Calculated properties

When Hf₂Fe₃Si (hafnium iron silicide) (P6₃/mmc) (element: Si) is calculated with r²SCAN, the surface energy for the energetically favored orientation and termination is 2.19 J/m2 and the Si fraction of the lowest-energy surface in top view is 34 %.
When interstitial H in V2Re (I4/mmm) is calculated with r²SCAN (remark: in a cell of 12 atoms), the H binding energy (one added atom) is 0.09 eV and the ΔV on adding one H atom is 2.6 Å³.
When Zr6Ru6OsAl (R-3) is calculated with r²SCAN, the ΔEf is -0.72 eV/atom.
We ran HSEsol on Zn₈Cu₁₆Si₇PoTe₃₂ (P4̄2m) and found that its volume per atom is 26.4 Å^3/atom.
We ran r2SCAN+rVV10 on HgSe (mercury selenide) (Pa3̄) and found that its volume per atom is 26.0 Å^3/atom. Experimentally, HgSe (F-43m) has a volume of 27.98 Å³/atom (diffraction).
When Mg₃Be₄Te₇ (magnesium beryllium telluride) (C2) is calculated with HSE, the valence-band Nv*K* at the HSE06 level is 1.1, the minimum effective mass of holes over all directions at the HSE06 level is 0.47 m₀, the HSE06 hole effective mass along the heaviest direction is 0.74 m₀, the minimum vertical separation between the two highest valence bands near the VBM (HSE06) is 0.04 eV, the assured hole Fermi surface complexity factor (HSE06) is 1.1 and the assured hole density-of-states effective mass (HSE06) is 0.62 m₀.
When Mg₃₂TeSe₂₅S₆ (R3m) is calculated with HSE, the calculated Eg is 2.58 eV.
When a (100) slab of ordered TlInSe₀.₅S₁.₅ (Fmm2) is calculated with r2SCAN+rVV10, the ionization energy is 4.80 eV.
We ran GGA-PBEsol on Zr3Pt3Sb4 (I-43d) (compare: mixture) and found that its band gap calculated with the PBEsol functional is 0.78 eV.
We ran r2SCAN+rVV10 on CdSn2As2 (R-3m) and found that its volume per atom is 24.2 Å^3/atom.
When Li18Cd11In2Sn9S39 (P1) is calculated with r²SCAN, the theoretical density is 3.55 g/cc, the ΔE vs. competing phases is 21 meV/atom and the E_coh is 3.38 eV/atom.
When pyrite-type zinc diselenide is calculated with r2SCAN+rVV10, the total magnetic moment per atom is 0.00 μB per atom.
We ran r²SCAN on the Nd-Ni-In compound NdNiIn (P6̄2m) and found that its theoretical density is 8.23 g/cc, its ΔE vs. competing phases is 4 meV/atom and its N(EF) is 0.95 per eV per atom.
When Na₂YIr₄Si₄ (sodium yttrium iridium silicide) (I4/mmm) is calculated with r²SCAN, the shear modulus is 55 GPa and the elastic modulus (E) is 137 GPa.
We ran r2SCAN+rVV10 on Ge₅O₂₅As₆ (P3̄1c) and found that its total magnetic moment per atom is 0.00 μB per atom.
We ran r²SCAN on a (101̄1) slab of Hf₂TaAlC₂ (hafnium tantalum aluminum carbide) (P6₃/mmc) and found that its surface formation energy is 2.24 J/m2.
We ran r2SCAN+D4 on a (001) slab of Nb₇S₂ (niobium sulfide) (I4/mmm) and found that its WF is 4.19 eV.
We ran r²SCAN on Ca2HfO4 (Pmc21) and found that its volume per atom is 13.8 Å^3/atom.
We ran r2SCAN+rVV10 on a (100) slab of Tl₂CuVSe₄ (thallium copper vanadium selenide) (C2) and found that its surface formation energy is 0.30 J/m2.
We ran HSE on PdCa₂KSbO₆ (C2/c) and found that its calculated Eg^dir is 3.74 eV.
We ran r²SCAN on the Pt-Cu-Al compound Pt₂CuAl (P4/mmm) and found that its ΔEf is -0.75 eV/atom.
When Sr₂BeSb₂ (strontium beryllium antimonide) (Pnma) is calculated with HSE, the calculated Eg is 0.37 eV.
We ran r²SCAN on Pt₂SnGe₂ (platinum tin germanide) (P6₃/mmc) and found that its theoretical density is 11.48 g/cc, its ΔE vs. competing phases is -5 meV/atom, its E_coh is 4.93 eV/atom and its N(EF) is 0.29 per eV per atom.
We ran r2SCAN+rVV10 on Lu₃BiS₆ (lutetium bismuth sulfide) (P2₁/m) and found that its ΔEf is -1.76 eV/atom.